{"formula": "ZnPbPSb", "sg": "Pmm2", "xc": "PET-MAD-S 1.6 (machine-learned potential)", "ΔHf [eV atom⁻¹]": -0.01}
{"formula": "GaAlB2N4", "sg": "P-6m2", "case": "at 1 GPa", "xc": "PBE+D3(BJ)", "calculated VBM–CBM gap [eV]": 1.99}
{"formula": "villiaumite (sodium fluoride)", "case": "(001) in-plane biaxial strain of +2%", "xc": "r2SCAN meta-GGA", "remark": "doubtful", "E_strain [meV atom⁻¹]": 2.846}
{"formula": "SrPt3O6", "sg": "Cmmm, No. 65", "xc": "GGA-PBEsol", "density [g/cc]": 10.43, "mean nearest-neighbor separation [Å]": 2.038, "a-axis lattice constant [Å]": 7.295, "lattice parameter b [Å]": 10.31, "c-axis length [Å]": 3.253, "⟨d⟩ from the Sr site to its 8 NNs [Å]": 2.490}
{"formula": "Co3Pd", "sg": "P-6m2, No. 187", "xc": "PET-OMat-S (machine-learned potential)", "elastic stiffness c44 [GPa]": 69.56, "Poisson's ratio νH in the Hill approximation": 0.301, "longitudinal acoustic velocity (polycrystalline average) [km s⁻¹]": 5.455, "transverse sound velocity vt of the polycrystalline aggregate [km s⁻¹]": 2.910, "ΘD (elastic) [K]": 421.1}
{"formula": "SnGe", "sg": "Pmma", "xc": "SevenNet-l3i5 (machine-learned potential)", "ΔHf [eV atom⁻¹]": 0.03}
{"formula": "ordered MgGe0.5Si0.5N2", "sg": "Pc, No. 7", "case": "under uniaxial strain of +1.5% in the [010] direction", "xc": "revPBE+D3", "hole effective mass (harmonic mean over directions) [m₀]": 1.661}
{"formula": "Ba2MnMoSe6", "sg": "I4/m, No. 87", "xc": "DFT-LDA", "remark": "not the ground state; doubtful", "magnetic moment [μ_B/atom]": 0.28}
{"formula": "vanadium", "sg": "Im-3m, No. 229", "case": "(110) in-plane biaxial strain of +0.5%", "xc": "r2SCAN meta-GGA", "calculated VBM–CBM gap [eV]": 0.00, "experimental value": "unstrained V (Im-3m): band gap = 0 eV (a metal, no gap)"}
{"formula": "ordered KTa0.5Nb0.5O3", "sg": "P4/mmm, No. 123", "case": "pressurized to 8 GPa", "xc": "HSE06@PBE", "calculated VBM–CBM gap [eV]": 3.57, "experimental value": "KTa0.5Nb0.5O3 (alloy) at ambient pressure: band gap = 3.6 eV"}
{"formula": "HfVTi2Si4", "sg": "Pmm2, No. 25", "xc": "r2SCAN meta-GGA", "density [g/cc]": 5.989, "mean nearest-neighbor separation [Å]": 2.558, "a-axis lattice constant [Å]": 3.569, "lattice parameter b [Å]": 7.408, "c-axis length [Å]": 4.589, "⟨d⟩ from the V site to its 12 NNs [Å]": 2.827}
{"formula": "orthorhombic Cu3AsS4", "case": "(001) in-plane biaxial strain of +0.5%", "xc": "HSE06 hybrid DFT", "calculated Eg^dir [eV]": 0.656, "experimental value": "unstrained Cu3AsS4 (Pmn21): smallest direct gap = 1.44 eV (optical and photocurrent spectra)"}
{"formula": "ordered In0.5Ga0.5P0.5Sb0.5", "sg": "P3m1, No. 156", "case": "pressurized to 3 GPa", "xc": "PET-OMAD-S+D3(BJ) (machine-learned potential)", "mean atomic volume [A^3/atom]": 24.9}
{"formula": "Au2SiP2", "sg": "Cmcm, No. 63", "case": "pressurized to 4.5 GPa", "xc": "GGA-PBEsol", "calculated VBM–CBM gap [eV]": 0.00}
{"formula": "GdNiZn2Al2", "sg": "Cmcm, No. 63", "xc": "PBE+U", "max. atomic spin moment ms [μB]": 6.920}
{"formula": "Al4Sb3As", "sg": "Amm2", "xc": "PBE+D3", "mean atomic volume [A^3/atom]": 28.1}